First-principles data

Crystal	Symmetry	Case	Theory	Calculated smallest valence-to-conduction band gap at the same k-point [eV]	observed
Al3P2As(11-20)	P3m1	film 5.9 angstroms in thickness	HSE06	1.122	-
Na2CdSnS4(001)	I-42m	film 6.6 angstroms in thickness	PBE+D3(BJ)	0.693	-
ordered In0.5Al0.5P0.5Sb0.5(11-20)	R3m	film 6.5 angstroms in thickness	GLLB-SC	1.303	-
BAlN2(100)	Pmn21	film 12.7 angstroms in thickness	PBE0@PBE	4.675	-
bismuth selenoiodide (BiSeI)	Pnma	-	HSE06	2.268	BiSeI (Pnma): smallest direct gap = 1.39 eV (film, room-temperature photoluminescence peak)
ordered RbCl0.5Br0.5	P4/mmm	-	r2SCAN	4.916	-
4H-silicon carbide	P63mc	-	HSE06	4.404	SiC (cubic, F-43m): smallest direct gap = 6.0 eV (300 K)
RbSrCO3F	P-6m2	-	HSE06	5.970	-